Simulation summary

compound, symmetry, case, theory, calculated min. direct gap [eV], measured
Cs4Na2SbP, P-6m2, -, hybrid DFT (HSE06), 0.928, -
WTiIr2O8, Cmm2, -, DFT (LDA), 0.668, -
BaPtTeO6, P312, -, hybrid DFT (HSE06), 3.906, -
Hf2TiSiO8, P2/m, at 3 GPa, GLLB-SC, 4.331, -
BaAgP, P63/mmc, -, sX-LDA, 0.841, -
ZnSe, P-3m1, -, rev-vdW-DF2, 1.350, ZnSe (F-43m): band gap = 2.82 eV
In3Al3P4As2, P3m1, +3% biaxial strain in the (0001) plane, DD-r²SCANH, 1.798, -
Hg2Cd3S4Se, I-4m2, -, TASK, 1.423, -
C16H24Cl2N2O4, P-1, -, HISS, 2.959, -
La3YSc2O9, P3m1, -, hybrid DFT (HSE06), 5.087, -
CuAs3O8, C2/m, -, HSE03, 0.721, -
Al4ZrGeS10, Amm2, +1% biaxial strain in the (100) plane, DFT (r2SCAN), 1.099, -